Calculated properties

Q: What does DFT (r2SCAN) give for orthorhombic Mg<sub>8</sub>Rh<sub>2</sub>Bi<sub>3</sub> [Cmmm]?
A: The unscreened plasma energy of free electrons is 3.29 eV, the least unscreened plasma energy over polarisations is 2.08 eV, the lowest plasmon is 12.92 eV, the plasmonic quality −ε1/ε2 at 633 nm is 0.12, the sunlight absorbed by an opaque piece is 42 % and the daylight through a 10 nm film is 25 %.

Q: What does DFT (r2SCAN) give for monoclinic U<sub>2</sub>NpZrN<sub>4</sub> [P2/m]?
A: The energy of formation is -1.66 eV/atom.

Task: estimate the DFT (r2SCAN) result for tetragonal LuPd<sub>2</sub>Si<sub>2</sub> [I4/mmm].
Answer: field gradient Vzz (Lu) 0.23 ×10²¹ V/m², field gradient's asymmetry (Lu) 0.00, quadrupole coupling size (Lu) 19.2 MHz, highest NQR line (Lu) 4.11 MHz, field gradient Vzz (Pd) 1.24 ×10²¹ V/m² and field gradient's asymmetry (Pd) 0.00

Q: What does r2SCAN with spin–orbit coupling give for orthorhombic IrPSe [Pbca]?
A: The r2SCAN gap with the coupling is 1.70 eV.

Task: estimate the DFT (r2SCAN) result for Sc3MgCu8 [P3m1].
Answer: field gradient Vzz (Mg) 0.29 ×10²¹ V/m², field gradient's asymmetry (Mg) 0.00, quadrupole coupling size (Mg) 1.42 MHz and highest NQR line (Mg) 0.425 MHz

Q: What does DFT (r2SCAN) give for hexagonal TiCrAs [P-62m]?
A: The shear modulus is 73.8 GPa, the Young's modulus is 183 GPa, the Poisson ratio is 0.24, the density is 6.48 g/cm³, the hydrostatic bulk modulus is 115 GPa and the universal anisotropy index is 0.34.

Q: What does r2SCAN+U give for orthorhombic FrZnCrF<sub>6</sub> [Imma]?
A: The electron density of states mass is 6.5 m_e, the effective density of conduction states at 300 K is 4.1e+20 per cm³, the distance to the next conduction band of its spin is 0.55 eV, the hole mass is 17 m_e, the hole density of states mass is 13 m_e and the effective density of valence states at 300 K is 1.2e+21 per cm³.

Task: estimate the r2SCAN+rVV10 shifted to the HSE06 gap result for rhombohedral Cs<sub>3</sub>Y<sub>3</sub>HfS<sub>8</sub> [R-3m].
Answer: refractive index at long wavelengths 2.18, electronic permittivity 4.77, refractive index at 589 nm 2.30, birefringence at long wavelengths 0.092, birefringence at 589 nm 0.122 and Abbe number 13

Task: estimate the r2SCAN+rVV10 result for triclinic C<sub>22</sub>H<sub>18</sub>CuLu<sub>2</sub>N<sub>2</sub>O<sub>18</sub> [P-1].
Answer: mean spins with what they induce (Cu) 1 μB

As measured, Ba2P2S6 (P21/c) has a band gap of 4.3 eV (powder, 295 K, UV-vis diffuse reflectance).
Task: estimate the hybrid DFT (HSE06) result for monoclinic Ba<sub>2</sub>P<sub>2</sub>S<sub>6</sub> [P2<sub>1</sub>/c].
Answer: calculated band gap 4.30 eV

Task: estimate the DFT (r2SCAN) result for orthorhombic Nb<sub>2</sub>BN [Cmcm].
Answer: mean interband ε2 from 800 to 2500 nm 25

Q: What does DFT (r2SCAN) give for tetragonal Dy<sub>5</sub>Tl<sub>3</sub> [I4/mcm]?
A: The electrons outside the atoms per formula unit is 0.13.

Task: estimate the r2SCAN+U result for monoclinic CaMg<sub>4</sub>V<sub>3</sub>O<sub>12</sub> [Cc].
Answer: volume 11.4 Å³/atom

Task: estimate the DFT (r2SCAN) result for SrAu2Zn4 [P42/mnm].
Answer: quadrupole coupling size (Zn) 11.8 MHz and highest NQR line (Zn) 3.51 MHz

Task: estimate the DFT (r2SCAN) result for tetragonal Zr<sub>2</sub>AgIn [P4/mmm] (remark: metallic, and in good metals electrons carry most of the heat).
Answer: electronic thermal conductivity by Wiedemann Franz at 300 K 23 W/(m K), bulk over shear modulus 2.71, longitudinal sound speed 4.42 km/s, transverse sound speed 2.20 km/s, mean sound speed 2.47 km/s, Debye temperature 267 K and minimum lattice thermal conductivity 0.65 W/(m K)

Q: What does r2SCAN+rVV10 shifted to the HSE06 gap give for triclinic C<sub>26</sub>H<sub>32</sub>N<sub>8</sub>O<sub>6</sub>S<sub>2</sub> [P-1]?
A: The refractive index at long wavelengths is 1.71, the electronic permittivity is 2.92, the refractive index at 589 nm is 1.76, the birefringence at long wavelengths is 0.157, the birefringence at 589 nm is 0.190 and the Abbe number is 20.

Q: What does DFT (r2SCAN) give for tetragonal NiIr<sub>3</sub>Ga<sub>4</sub> [I4/mmm]?
A: The absorption of a small sphere in water (400 to 700 nm) is 17 μm²/μm³ and the absorption of a small sphere in water (700 to 1350 nm) is 5.3 μm²/μm³.

Task: estimate the DFT (r2SCAN) result for 119Sn Mössbauer spectroscopy of trigonal La<sub>2</sub>PdAu<sub>3</sub>Sn<sub>2</sub> [P3m1].
Answer: mean isomer shift against CaSnO3 or SnO2 1.84 mm/s

Q: What does r2SCAN+rVV10 give for monoclinic CrTiSe<sub>4</sub> [P2/m]?
A: The elastic constant (C44) is 6.1 GPa, the elastic constant (C55) is 6.1 GPa, the elastic constant (C66) is 32.5 GPa, the elastic constant (C15) is 0.5 GPa, the elastic constant (C25) is -0.2 GPa and the elastic constant (C35) is 0.1 GPa.

Task: estimate the DFT (r2SCAN) result for cubic AgTi<sub>2</sub>S<sub>4</sub> [Fd-3m].
Answer: absorption of a small sphere in water (400 to 700 nm) 14 μm²/μm³ and absorption of a small sphere in water (700 to 1350 nm) 5.6 μm²/μm³

Q: What does DFT (r2SCAN) give for Li2TlIO6 [R3]?
A: The mean Bader basin volume (Li) is 3.0 Å³, the mean Bader basin volume (Tl) is 15.4 Å³, the mean Bader basin volume (I) is 8.6 Å³ and the mean Bader basin volume (O) is 13.5 Å³.

Q: What does DFT (r2SCAN) give for orthorhombic La<sub>2</sub>Pt<sub>4</sub>Al<sub>5</sub> [Fmmm]?
A: The states at the Fermi level is 0.34 per eV per atom.

Task: estimate the r2SCAN+rVV10 result for monoclinic Rb<sub>2</sub>OsBr<sub>4</sub>F<sub>2</sub> [C2/m].
Answer: mean spins with what they induce (Os) 2 μB

Q: What does DFT (r2SCAN) give for orthorhombic Nb<sub>3</sub>MoCo<sub>2</sub> [Fmm2]?
A: The permittivity at 633 nm (ε1) is -4.5 and the permittivity at 633 nm (ε2) is 36.

Q: What does DFT (r2SCAN) give for orthorhombic Ni<sub>5</sub>Al<sub>6</sub> [Immm]?
A: The absorption of a small sphere in water (400 to 700 nm) is 22 μm²/μm³ and the absorption of a small sphere in water (700 to 1350 nm) is 6.6 μm²/μm³.

Task: estimate the DFT (r2SCAN) result for NiAl6 [Cmcm].
Answer: electrons per atom (filled shells, Ni 3d) 8.9, band centre from the Fermi level (filled shells, Ni 3d) -3.02 eV, electrons per atom (filled shells, Al 3p) 2.1 and band centre from the Fermi level (filled shells, Al 3p) -4.65 eV

Q: What does r2SCAN+rVV10 shifted to the HSE06 gap give for monoclinic CsBaVS<sub>4</sub> [P2<sub>1</sub>/m]?
A: The calculated onset above band gap is 0.15 eV, the onset of direct absorption at 10 per μm is 2.95 eV, the direct absorption at 589 nm is 0.00 per μm and the efficiency of an ideal solar cell 0.5 μm thick by direct absorption is 9.3 %.

Q: What does r2SCAN+U give for tetragonal MnSnO<sub>4</sub> [I-4m2]?
A: The sunlight absorbed by an opaque piece is 77 %, the daylight through a 10 nm film is 82 %, the width of hyperbolic range is 0.00 eV and the mean interband ε2 from 800 to 2500 nm is 4.3.

Task: estimate the r2SCAN+rVV10 result for monoclinic Nb<sub>7</sub>Te<sub>12</sub> [C2/m].
Answer: states at Fermi level with spin-orbit coupling 0.52 per eV per atom

Q: What does DFT (r2SCAN) give for tetragonal Mg<sub>5</sub>In<sub>4</sub> [I4/mmm]?
A: The mean Bader charge (Mg) is 1.04 e and the mean Bader charge (In) is -1.30 e.

Q: What does hybrid DFT (HSE06) give for monoclinic RbHg<sub>3</sub>Br<sub>7</sub> [C2/m]?
A: The calculated band gap is 2.74 eV.

Q: What does r2SCAN+rVV10 shifted to the HSE06 gap give for Na3BaAs2 [Immm]?
A: The refractive index at long wavelengths is 2.80, the electronic permittivity is 7.84, the refractive index at 589 nm is 3.32, the birefringence at long wavelengths is 0.188, the birefringence at 589 nm is 0.669 and the onset of direct absorption at 1 per μm is 1.54 eV.